DFT results

Calculations on Ga3PAs2 in P3m1 with GFN1-xTB (tight binding) yield an incompressibility of 61 GPa.
With MACE-MPA-0 (machine-learned potential), we obtain for Nb4VN5 in No. 139 (remark: without LO-TO splitting) a highest phonon wavenumber at q = 0 (without LO–TO splitting) of 499 1/cm.
Calculations on Ce2BaSnO6 in No. 146 with r2SCANh yield a calculated smallest direct gap of 2.490 eV.
With SevenNet-l3i5+D3(BJ) (machine-learned potential), we obtain for ordered MoS1.25Se0.75 in No. 6 (Pm-type order, 35% pairs of dissimilar atoms) an energy difference ΔE with respect to the Pm arrangement having 50% dissimilar-atom pairs of -3.693 meV atom⁻¹.
Calculations on V2MnGeP in No. 194 with GGA-PBE yield an average volume per atom of 13.6 Å3/atom.
With r²SCAN, we obtain for ordered AlP0.4As0.6 in No. 160 (under biaxial strain of -1% in the (0001) plane) a calculated band-gap energy of 1.62 eV.
Calculations on GaY3N4 in P-43m with GGA-PBEsol (remark: without LO-TO splitting) yield a highest phonon wavenumber at q = 0 (without LO–TO splitting) of 574 1/cm.
With GGA-PBEsol, we obtain for RuNiAl4 in No. 139 (under biaxial strain of -1.5% in the (001) plane) a strain perpendicular to the (001) plane of 0.668 %.
When CdSe (P63mc) is measured, the volume is 28.05 Å³/atom (diffraction). Calculations on zinc blende CdSe with PBE+D3(BJ) yield an average volume per atom of 28.6 Å3/atom.
Calculations on Pd3Bi2Se2 in R-3m (on the lattice of Pd3Bi2S2) with GGA-PBEsol yield a mean NN distance of 2.526 angstrom and a ⟨d_NN⟩ (Se site, 3-fold coordination) of 2.408 angstrom.
With GGA-PBEsol, we obtain for CoNiGeSi in No. 26 a density of electronic states g(E) within roughly 0.2 eV on either side of the Fermi level of 0.367 states/eV per atom.
With LDA, we obtain for fluorite-type CoSi2 in No. 225 a density of electronic states g(E) within roughly 0.2 eV on either side of the Fermi level of 0.349 states/eV per atom and an avg. Fermi velocity v_F of 7.448 10⁵ m/s.
With Stillinger-Weber (force field), we obtain for ordered Hg0.5Cd0.5S in No. 186 (applied [0001]–[11-20] shear of +2.25%) an elastic strain energy of 1.162 meV atom⁻¹ and a shear stress of 0.655 GPa.
Calculations on Ba2ZrTiO6 in No. 123 with AM05 yield a calculated smallest direct gap of 2.017 eV.
Experimentally, unstrained RbBSe3 (P21/c) has a volume of 26.77 Å³/atom (diffraction). With GGA-PBE, we obtain for RbBSe3 in No. 14 (under biaxial strain of -0.8% in the (100) plane) an average volume per atom of 28.9 Å3/atom.
Calculations on ordered Sn0.5Si0.5O2 in No. 3 (under biaxial strain of +1% in the (001) plane) with HSE03 yield a calculated band-gap energy of 4.26 eV.
With GGA-PBEsol, we obtain for ordered Ga0.5Al0.5Sb in No. 156 an incompressibility of 53 GPa.
With PET-MAD-S 1.6 (machine-learned potential), we obtain for CdTiPAs in No. 160 (under biaxial strain of -1% in the (0001) plane) an average volume per atom of 24.6 Å3/atom.
With GGA-PBEsol, we obtain for Ni2Ga in No. 65 a formation energy per atom of -0.16 eV per atom.
Calculations on KLaSn2O6 in No. 123 (under biaxial strain of -1% in the (110) plane) with PBEsol+SOC yield a calculated band-gap energy of 1.63 eV.
With GGA-PBEsol, we obtain for NaLiNb2O6 in No. 146 a harmonic mean of the directional hole effective masses of 2.598 m0.
Experiment gives unstrained CuAlSe2 (I-42d) a volume of 21.54 Å³/atom (diffraction). With GGA-PBE, we obtain for chalcopyrite CuAlSe2 in I-42d (+3% biaxial strain in the (001) plane) an average volume per atom of 22.8 Å3/atom.
With revPBE, we obtain for VFeB in No. 189 a density of electronic states g(E) within roughly 0.2 eV on either side of the Fermi level of 0.745 states/eV per atom and a spin polarisation of the electronic states near the Fermi level of 38.79 %.
Measurements on Pd3Fe (Pm-3m) find a C44 of 90 GPa (L12 ordered (Cu3Au type), 80 K). With GGA-PBE, we obtain for L12 Pd3Fe a single-crystal elastic constant C12 of 139.7 GPa, a single-crystal elastic constant C44 of 84.82 GPa, a Poisson's ratio (Hill) of 0.336, a speed of sound (longitudinal, polycrystalline) of 4.800 km s⁻¹, a polycrystalline transverse sound velocity of 2.383 km s⁻¹ and a θ_D from elastic constants of 325.0 K.